Crystal & Space group & Method & Remark & Result & experiment \\
\hline
C$_{26}$H$_{22}$N$_{4}$O$_{4}$ & P$\bar{1}$, No. 2 & r2SCAN+rVV10 & - & electron DOS mass m$_{de}$ 6.8 m_0; effective conduction band density of states (300 K) 4.5e+20 cm⁻³; energy separation between the two lowest conduction bands 1.05 eV; effective mass (holes) 0.89 m_0; density of states effective mass of holes 2.1 m_0; N$_{v}$ at room temperature 7.8e+19 cm⁻³ & - \\
Cr1 P1 W1 & Pnma, No. 62 & DFT-r2SCAN & - & magnetic moment 0.0 μB/atom & - \\
Rb2Se3O7 & P-1 & DFT-r2SCAN & - & formation energy -1.2 eV per atom & - \\
Co3 Ru1 Y3 & Cmcm, No. 63 & DFT-r2SCAN & - & Fermi-level density of states 0.62 per eV per atom & - \\
Na2Sc2ZrSe6 & C2/m & r2SCAN+rVV10 & - & electric field gradient (EFG) V$_{zz}$ at sodium nuclei -0.187 ×10²¹ V/m²; EFG asymmetry parameter η at the Na site 0.14; size of the Na NMR quadrupolar coupling C$_{Q}$ 0.470 MHz; highest-frequency Na NQR line 0.236 MHz; electric field gradient (EFG) V$_{zz}$ at scandium nuclei -0.40 ×10²¹ V/m²; EFG asymmetry parameter η at the Sc site 0.77 & - \\
BaCu(SeO3)2 & C2/c & DFT-r2SCAN & - & elastic shear modulus 17.2 GPa; elastic modulus (E) 45.6 GPa; negative ratio of transverse to axial strain 0.32; volumetric mass density 4.54 g/cm3; B 35.6 GPa; universal elastic anisotropy (A$_{U}$) 2.2 & - \\
RbIn2CrF6 & Pnnm & r2SCAN+U & - & electron effective mass along the b axis 1.1 m_0; conduction-band effective mass along a 1.4 m_0; electron effective mass along the c axis 1.6 m_0 & - \\
CaCrNiP2 & I-4m2 & DFT-r2SCAN & - & C$_{11}$ 184 GPa; C$_{12}$ 57.5 GPa; C$_{13}$ 47.2 GPa; C$_{33}$ 78.4 GPa; C$_{44}$ 20.7 GPa; C$_{66}$ 74.9 GPa & - \\
Ag1 Au1 Ba1 Ga2 & Imm2, No. 44 & DFT-r2SCAN & - & optical dielectric constant (real part, 633 nm) -13; imaginary part of the relative permittivity at 633 nm 23 & - \\
Ag1 Co2 Se4 & Fd$\bar{3}$m, No. 227 & DFT-r2SCAN & - & elastic shear modulus 24.0 GPa; elastic modulus (E) 66.4 GPa; negative ratio of transverse to axial strain 0.38; volumetric mass density 6.72 g/cm3; B 92.4 GPa; universal elastic anisotropy (A$_{U}$) 0.02 & - \\
C1 Mg2 N1 Ti4 & P$\bar{3}$m1, No. 164 & DFT-r2SCAN & - & titanium 3d occupation number per atom 2.8; occupied Ti 3d band centre relative to E$_{F}$ -2.00 eV; carbon 2p occupation number per atom 3.4; occupied C 2p band centre relative to E$_{F}$ -3.49 eV; nitrogen 2p occupation number per atom 4.2; occupied N 2p band centre relative to E$_{F}$ -5.57 eV & - \\
Nb9Te2S3 & P21/m & DFT-r2SCAN & - & niobium 4d density of states at the Fermi energy per eV per niobium atom 0.63; tellurium 5s density of states at the Fermi energy per eV per tellurium atom 0.012; tellurium 5p density of states at the Fermi energy per eV per tellurium atom 0.18; sulfur 3p density of states at the Fermi energy per eV per sulfur atom 0.085 & - \\
Cs2 O12 Th1 U3 & R$\bar{3}$m, No. 166 & DFT-r2SCAN & - & volume per atom 20 Å³/atom & - \\
Ga2 Pt1 Sc4 Zn1 & R$\bar{3}$m, No. 166 & DFT-r2SCAN & - & 400–700 nm absorption cross section per volume of a sphere in water in the small-particle limit 16 μm²/μm³; 700–1350 nm absorption cross section per volume of a sphere in water in the small-particle limit 6.6 μm²/μm³ & - \\
Ag12 Ga5 Zn2 & C2/m, No. 12 & DFT-r2SCAN & - & electric field gradient (EFG) V$_{zz}$ at zinc nuclei -2.80 ×10²¹ V/m²; EFG asymmetry parameter η at the Zn site 0.37; size of the Zn NMR quadrupolar coupling C$_{Q}$ 8.27 MHz; highest-frequency Zn NQR line 2.42 MHz & - \\
Cu1 In1 S2 Se1 Zr1 & Cmcm, No. 63 & DFT-HSE06 & - & computed energy band gap 1.1 eV & - \\
O4 Tl3 V1 & Imm2, No. 44 & DFT-r2SCAN & - & oxygen 2p occupation number per atom 4.8; O 2p-band center vs. VBM (occupied states) -2.42 eV & - \\
Y2MgAl3 & P63/mmc & DFT-r2SCAN & metallic, and in good metals electrons carry most of the heat & ratio of bulk to shear moduli (K/G) 1.41; longitudinal sound velocity 6.15 km s⁻¹; shear wave velocity 3.71 km s⁻¹; mean acoustic wave velocity 4.10 km s⁻¹; Debye temperature (Θ$_{D}$) 440 K; κ$_{min}$ 0.98 W m-1 K-1 & - \\
V4Cr3Ga & P4/mmm & DFT-r2SCAN & - & T$_{Curie}$ 919 K; mean-field estimate of the ordering temperature 1350 K; T$_{CW}$ -3070 K; spin-wave bandwidth 701 meV & - \\
Co1 Ni2 Pt9 & P4/mmm, No. 123 & DFT-r2SCAN & - & volume per atom 14 Å³/atom & - \\
Ir1 Sn1 Sr1 Zn1 & R3m, No. 160 & DFT-r2SCAN & - & Fermi-level density of states 0.25 per eV per atom & - \\
K1 Li1 Te4 Y2 & Cmcm, No. 63 & r2SCAN+rVV10 & - & electric field gradient (EFG) V$_{zz}$ at potassium nuclei 0.88 ×10²¹ V/m²; EFG asymmetry parameter η at the K site 0.41; size of the K NMR quadrupolar coupling C$_{Q}$ 1.28 MHz; highest-frequency K NQR line 0.657 MHz; electric field gradient (EFG) V$_{zz}$ at lithium nuclei -0.054 ×10²¹ V/m²; EFG asymmetry parameter η at the Li site 0.92 & - \\
Ag1 Ir1 Zr4 & P4/mmm, No. 123 & DFT-r2SCAN & - & Drude plasma energy ħΩ_p 3.42 eV; √⟨v_F²⟩ 3.78 ×10⁵ m/s; ρλ 17.3 ×10⁻¹⁶ Ω m²; minimum plasma frequency 2.24 eV; maximum plasma frequency 3.88 eV; resistivity scaling figure of merit ρλ for the best axis 13.6 ×10⁻¹⁶ Ω m² & - \\
CuMg30NiO32 & P4/mmm & r2SCAN+U & - & mean Cu Bader volume 8.7 Å3; mean Mg Bader volume 4.4 Å3; mean Ni Bader volume 8.7 Å3; mean O Bader volume 13.9 Å3 & - \\
Cr1 Si1 Te3 & R$\bar{3}$, No. 148 & r2SCAN+rVV10 & - & magnetic moment 0.6 μB/atom & saturation moment per atom 0.56 μB (single crystal, 2 K, vibrating sample magnetometry) \\
NiInTiS3 & P21/m & DFT-r2SCAN & - & bulk modulus B$_{0}$ 36 GPa & - \\
C6H8MnO4 & C2/c & r2SCAN+rVV10 & - & convex hull distance ΔE$_{hull}$ 103 meV/atom; cohesive energy E$_{c}$ 4.85 eV per atom; volumetric mass density 1.85 g/cm3 & - \\
Co2 Nb2 Y1 & I4/mmm, No. 139 & DFT-r2SCAN & - & average Bader charge of Y 1.61 e; average Bader charge of Nb 0.61 e; average Bader charge of Co -1.42 e & - \\
TlYbInTe3 & Cmcm & r2SCAN+rVV10 & - & magnetic moment 0.0 μB/atom & - \\
Sc3Pd2Ga4 & C2/m & DFT-r2SCAN & - & elastic shear modulus 57.5 GPa; elastic modulus (E) 146 GPa; negative ratio of transverse to axial strain 0.27; volumetric mass density 6.67 g/cm3; B 106 GPa; universal elastic anisotropy (A$_{U}$) 0.35 & - \\
La2NiPdN & P4/mmm & DFT-r2SCAN & - & palladium 4d occupation number per atom 9.3; occupied Pd 4d band centre relative to E$_{F}$ -3.35 eV; nitrogen 2p occupation number per atom 4.1; occupied N 2p band centre relative to E$_{F}$ -4.19 eV & - \\
Al1 Ni1 Pt6 & Fmmm, No. 69 & DFT-r2SCAN & - & nickel 3d density of states at the Fermi energy per eV per nickel atom 1.06; platinum 5d density of states at the Fermi energy per eV per platinum atom 0.76; aluminum 3p density of states at the Fermi energy per eV per aluminum atom 0.14 & - \\